DFT results

formula, space group, functional, result, measured
tetragonal Hf-Ni-Pt compound HfNi₃Pt₄, I4/mmm, r2SCAN, resistivity times mean free path along worst axis 20.3 ×10⁻¹⁶ Ω m²; spin polarisation of current 13 %, -
orthorhombic Ba₃As₂O, Pbam, r2SCAN+rVV10, shear modulus 23.6 GPa; Young's modulus 59.3 GPa; Poisson ratio 0.26; density 5.59 g/cm³; hydrostatic bulk modulus 39.1 GPa; universal anisotropy index 0.37, -
rhombohedral Sn₅O₂₅P₆, R3̄, r2SCAN, field gradient Vzz (P) 2.33 ×10²¹ V/m²; field gradient's asymmetry (P) 0.71, -
rhombohedral cesium nickel uranium oxide Cs₂NiU₃O₁₂, R3̄m, r2SCAN+U, hole mass (in the ab plane) 8.0 m_e; hole mass (along c) 1.5 m_e, -
tetragonal zinc tin antimonide ZnSnSb₂, P4̄m2, HSE06, calculated least direct gap 0.28 eV; calculated band gap with spin-orbit coupling 0.00 eV, "ZnSnSb2 (I-42d): band gap = 0.4 eV; ZnSnSb2 (chalcopyrite, I-42d): band gap = 0.4 eV"
hexagonal Al₃CuPdNiY₃, P6̄, r2SCAN, elastic constant (C11) 138 GPa; elastic constant (C12) 63.4 GPa; elastic constant (C13) 78.0 GPa; elastic constant (C33) 140 GPa; elastic constant (C44) 53.2 GPa, -
tetragonal Sc-Ru-Pt compound Sc₅RuPt₄, P4/mmm, r2SCAN, shear modulus 50.6 GPa; Young's modulus 137 GPa; Poisson ratio 0.35; density 10.6 g/cm³; hydrostatic bulk modulus 152 GPa; universal anisotropy index 0.31, -
monoclinic Ca-Pd-Pt compound Ca₈PdPt₂, Cm, r2SCAN, "electrons per atom (filled shells, Pd 4d) 9.7; band centre from the Fermi level (filled shells, Pd 4d) -2.85 eV; electrons per atom (filled shells, Pt 5d) 9.5; band centre from the Fermi level (filled shells, Pt 5d) -3.15 eV", -
B2 GaRh, Pm3̄m, r2SCAN, reflectance (450 nm) 48 %; reflectance (550 nm) 47 %; reflectance (633 nm) 42 %; reflectance (650 nm) 42 %, -
trigonal Zr-Cu-In compound ZrCu₈In₃, P3m1, r2SCAN, interband ε2 (0.5 eV) 76; interband ε2 (0.75 eV) 77; interband ε2 (1 eV) 92; interband ε2 (1.25 eV) 64; interband ε2 (1.5 eV) 40; interband ε2 (2 eV) 21, -
Ba2GdNbO6, Fm-3m, r2SCAN, site moments (Gd) 6.83 μB, -
orthorhombic mercury beryllium sulfide HgBeS₂, Pna2₁, r2SCAN, bulk modulus 76 GPa, -
monoclinic Sr₂VO₇P, Cm, r2SCAN, electron mass (at 14° from the normal to the ab plane) 5.2 m_e; electron mass (along b) 11 m_e; electron mass (at 14° from a) 18 m_e, -
monoclinic cadmium gallium chloride Cd₃Ga₂Cl₈, C2/m, r2SCAN+rVV10, hole density of states mass 5.0 m_e; effective density of valence states at 300 K 2.8e+20 per cm³; distance to the next valence band 0.09 eV, -
MgCdP2O7, C2, r2SCAN, mean Bader basin volume (Mg) 4.8 Å³; mean Bader basin volume (Cd) 14.5 Å³; mean Bader basin volume (P) 2.7 Å³; mean Bader basin volume (O) 14.4 Å³, -
orthorhombic gadolinium hafnium oxide Gd₂HfO₅, Pnma, HSE06, calculated least direct gap 5.47 eV; calculated band gap with spin-orbit coupling 5.41 eV, -
hexagonal ZnBaOTe, P6₃mc, r2SCAN+rVV10, volume 25.3 Å³ per atom, -
monoclinic sodium lithium plutonium oxide Na₃Li₂PuO₆, C2/m, r2SCAN+U, nearest neighbours (Pu–O) 1.99 Å; nearest neighbours (Li–O) 2.18 Å; nearest neighbours (Na–O) 2.32 Å, -
hexagonal Ca-La-Al compound CaLa₅Al₃, P6₃/mcm, r2SCAN, field gradient Vzz (Al) 0.22 ×10²¹ V/m²; field gradient's asymmetry (Al) 0.96; quadrupole coupling size (Al) 0.778 MHz; highest NQR line (Al) 0.207 MHz, -
orthorhombic Fe-Pt compound Fe₂Pt₃, Fdd2, r2SCAN, states at Fermi level with spin-orbit coupling 0.66 per eV per atom; cohesive energy with spin-orbit coupling 5.15 eV/atom, -
monoclinic BaFrPSe₄, P2₁/m, r2SCAN+rVV10, energy of formation -1.25 eV per atom, -
trigonal ZrH₂P₂O₆, P3̄, r2SCAN+rVV10 shifted to the HSE06 gap, refractive index at 589 nm (across c) 1.75; refractive index at 589 nm (along c) 1.68, -
orthorhombic Y-Au-Al compound YAu₂Al₄, Pnma, r2SCAN, states at Fermi level with spin-orbit coupling 0.23 per eV per atom, -
Re2SeS3, P-1, r2SCAN+rVV10, energy above hull 3 meV/atom; cohesive energy 5.27 eV/atom; density 7.93 g/cm³; formation energy with spin-orbit coupling -0.590 eV/atom, -